First-principles data

Calculations on Al4GaYN6 (#8) ((001) in-plane biaxial strain of +1%, no out-of-plane cell relaxation) with DFT (PBE) yield a CBM effective mass of 0.27 m0.
Calculations on ordered YSc0.5Al0.5N2 (#139) with WC yield a mh* (harmonic average over directions) of 0.353 m0.
Calculations on MoReO6 (#123) with CHGNet 0.3.0 (machine-learned potential) (remark: without LO-TO splitting) yield a maximum zone-center phonon frequency (no LO-TO splitting) of 771 cm⁻¹.
Calculations on NaVSeS (P-6m2) with MS2 (remark: doubtful: it includes the strain energy of another functional's geometry) yield a heat of formation of -1.01 eV/atom.
With r²SCAN+rVV10, we obtain for cobaltous fluoride (#136) ((001) biaxial strain, ε = -1.6%) a cell volume per atom of 11.2 Å³/atom. In experiments on unstrained CoF2 (P42/mnm), the volume is 11.68 Å³/atom (293 K, diffraction).
With DFT (PBEsol), we obtain for TlYBr4 (#65) (uniaxially strained by +2.25% along [001]) an average high-frequency dielectric constant of 3.833.
With DFT (PBE), we obtain for ordered NbMoSe1.5Te2.5 (#156) (remark: doubtful: it includes the strain energy of another functional's geometry) a heat of formation of -0.45 eV/atom.
With GLLB-SC, we obtain for a sheet of GeSnS2Se2 (-2.4% uniaxial strain along a shortest lattice vector) a mh* (harmonic average over directions) of 0.422 m0.
With DFT (PBE), we obtain for Mo2WN3 (#194) (remark: doubtful: it includes the strain energy of another functional's geometry) a relative energy vs. P-6m2 ordering of -2.326 meV per atom.
Calculations on NbWC2 (#166) with AM05 yield an electronic density of states near the Fermi level (within about 0.2 eV) of 0.428 states/eV per atom and an average vF of 6.971 10⁵ m/s.
Calculations on CsSnCl2Br (P4/mmm) (+2% biaxial strain in the (001) plane) with PET-OMAD-S (machine-learned potential) yield an E_strain of 5.130 meV per atom and a direction-averaged in-plane stress σip (positive for tension) of 1.117 GPa.
Calculations on Ti2HfN3 (#71) (uniaxially strained by -1.2% along [100]) with DFT (PBE) yield a cell volume per atom of 10.3 Å³/atom.
Calculations on NbTaTiC3 (#164) (ordered P-3m1 structure with 33% unlike-atom pairs) with rev-vdW-DF2 yield a cell volume per atom of 10.9 Å³/atom.
Calculations on ordered ZnS0.5Se0.5 (#156) (uniaxially strained by -0.5% along [0001]) with MACE-MPA-0 (machine-learned potential) yield an E_strain of 0.188 meV per atom and an applied uniaxial stress (σ > 0 for tension) of -0.533 GPa.
Calculations on Cu2PtAl (#10) with EAM (force field) (remark: doubtful: it relaxed to a cell whose proportions differ from the given one's by over 8%; without LO-TO splitting) yield a maximum zone-center phonon frequency (no LO-TO splitting) of 320 cm⁻¹.
With DFT (PBE), we obtain for a sheet of Nb2Mo2S5Se3 (+3% biaxial strain in its plane) an E_vac − EF of 5.84 eV.